Calculated properties

PBEsol gives AlAgPtW in F$\bar{4}$3m, No. 216 a mean atomic volume of 15.2 Å^3/atom. r2SCAN+rVV10 gives AuNi$_{4}$Lu in F$\bar{4}$3m, No. 216 a mean atomic volume of 13.2 Å^3/atom. r²SCAN predicts that NiNb$_{5}$ in Cmmm, No. 65 (at a pressure of 15 GPa) has a mean atomic volume of 15.6 Å^3/atom. In experiments on NiNb5 (Fd-3m) at ambient pressure, the volume is 16.44 Å³/atom (diffraction). BEEF-vdW gives lanthanum orthovanadate in I4$_{1}$/a, No. 88 (initially I41/a) a mean atomic volume of 13.9 Å^3/atom. In the lab, LaVO4 (P21/c) shows a volume of 13.91 Å³/atom (diffraction). r²SCAN predicts that CaGa2SiN4 in I-42m (at 12 GPa) has a mean atomic volume of 10.8 Å^3/atom. LAK predicts that Mo$_{2}$VN$_{3}$ in R32, No. 155 has a mean atomic volume of 9.9 Å^3/atom. r²SCAN gives In3Ir2Ag in P4/mmm a mean atomic volume of 17.9 Å^3/atom. r²SCAN predicts that Sn$_{2}$Pb$_{3}$Se$_{5}$ in R$\bar{3}$m, No. 166 has a mean atomic volume of 28.6 Å^3/atom. WC predicts that La2AsTe in P4/mmm has a mean atomic volume of 30.7 Å^3/atom. HSE12s predicts that Sc2TiN3 in Immm has a mean atomic volume of 10.4 Å^3/atom. r²SCAN gives ZrTlLiF$_{6}$ in P312, No. 149 (-1.5% (0001) biaxial strain) a mean atomic volume of 16.8 Å^3/atom. r²SCAN gives Pt$_{4}$CrHf in Pmmm, No. 47 (remark: not the ground state; doubtful) a mean atomic volume of 15.8 Å^3/atom.